First-principles data

Ge1 O8 Si1 Sn2 (Immm) (biaxial ε∥ = -1.5%, (001) plane) was studied in rigid-ion Morse (force field), where its energy relative to the unstrained cell equals 10.21 meV/atom and its mean in-plane stress, positive in tension equals -10.86 GPa.

Within r2SCAN, F1 H2 In1 (P4/mmm) is found to have a density of 3.736 g/cm³, a mean distance to the nearest neighbour of 1.943 Å, a lattice constant a of 3.752 Å, a lattice constant c of 4.288 Å and a mean distance from the In site to its 4 nearest neighbours of 1.876 Å.

GeSi3O8 (P-4) (+0.8% biaxial strain in the (001) plane) was studied in PBEsol, where its strain normal to the (001) plane equals -0.392 %.

Ag1 Bi1 Cl2 S1 (Cmcm) was studied in rev-vdW-DF2, where its calculated smallest direct gap equals 1.055 eV.

Within PBEsol, AuCu3-type ThSn₃ (biaxial ε∥ = -2%, (001) plane) (remark: without LO-TO splitting) is found to have a highest zone-center phonon of 148 cm-1.

Within r2SCAN, Fe1 V1 (Pm3̄m) (remark: doubtful) is found to have a volume of 12.7 Å³/atom. Experiment gives Fe1 V1 (Pm-3m) a volume of 12.32 Å³/atom (diffraction).

Within SCAN, ordered In₀.₂₅Ga₀.₇₅N (Pm) (uniaxial ε_[010] = +2%, ε⊥ = 0) is found to have an electron effective mass of 0.12 m_e.

Chevrel-phase LiMo₆Se₈ (uniaxial [11̄00] strain of +1%) was studied in PBEsol, where its density of states within about 0.4 eV of the Fermi level equals 0.548 states/eV per atom, its energy relative to the unstrained cell equals 0.206 meV/atom and its uniaxial stress, positive in tension equals 0.310 GPa.

O9 Pb3 Sn1 Ti2 (Cm) (uniaxial [010] strain of +0.5%) was studied in BLYP (remark: doubtful: the cell may not be fully relaxed), where its hole mass (harmonic mean over directions) equals 0.630 m_e.

W2MoO9 (Cmmm) (+1.12% shear strain between [010] and [100]) was studied in PBE, where its energy relative to the unstrained cell equals 0.834 meV/atom and its shear stress equals 1.550 GPa.

Fe1 Ru1 S4 (P2/m) (under biaxial strain of +1.5% in the (010) plane, other dimensions fixed) was studied in GW (G0W0@PBEsol), where its calculated band gap equals 0.53 eV.

Al1 Ga1 N1 P1 (R3m) (under 8 GPa pressure) was studied in PBE, where its volume equals 14.9 Å³/atom.

Ga2 In2 Se1 Te3 (Pmm2) (+3% [001]/[100] shear strain) was studied in PBEsol, where its density of states within about 0.2 eV of the Fermi level equals 0.406 states/eV per atom, its energy relative to the unstrained cell equals 2.357 meV/atom and its shear stress equals 1.037 GPa.

Within r2SCAN, Cu1 Rh1 (Cmmm) (under 12 GPa pressure) is found to have a volume of 12.4 Å³/atom.

Within PBEsol, a two-dimensional structure of Cl6 Lu1 Y1 (biaxially strained in plane by +0.75%) is found to have an energy relative to the unstrained cell of 0.438 meV/atom and a mean in-plane stress, positive in tension of 0.190 N/m.

Within rev-vdW-DF2, FeCoSeTe (Pmm2) is found to have a density of states within about 0.2 eV of the Fermi level of 0.546 states/eV per atom and a mean Fermi velocity of 3.234 10⁵ m/s.